DFT results

crystal	symmetry	case	theory	result	experiment
YbAuSb	P63mc	-	DFT (r2SCAN)	net spin moment 0.0 Bohr magnetons per atom	-
KBiSe2	R-3m	start: r²SCAN	GW (G₀W₀@r²SCAN)	theoretical bandgap 2.0 eV	band gap 1.09 eV (powder, diffuse reflectance)
cubic Ba8Rh7	Pm-3m	-	DFT (r2SCAN)	net spin moment 0.0 Bohr magnetons per atom	-
Na3AlH6	Fm-3m	-	hybrid DFT (HSE06)	theoretical smallest direct gap 3.84 eV	-
rhombohedral RhAsSe3	R-3	-	rev-vdW-DF2	theoretical bandgap 0.0 eV	-
TlSe-type TlInS2	I4/mcm	-	HSE06, on r²SCAN's cells	strain-induced shift in HSE06 Eg at 1% in-plane tension 21 meV	-
LaYNCl3	P21/m	-	hybrid DFT (HSE06)	theoretical smallest direct gap 3.61 eV; ρ_calc 3.93 g/cc; formation energy with respect to competing phases 53 meV/atom	-
tetragonal LiHoF4 (lithium holmium tetrafluoride)	I4_1/a	-	hybrid DFT (HSE06)	ρ_calc 5.81 g/cc; formation energy with respect to competing phases -34 meV/atom	density 5.7 g/cm³ (scheelite, from lattice constants)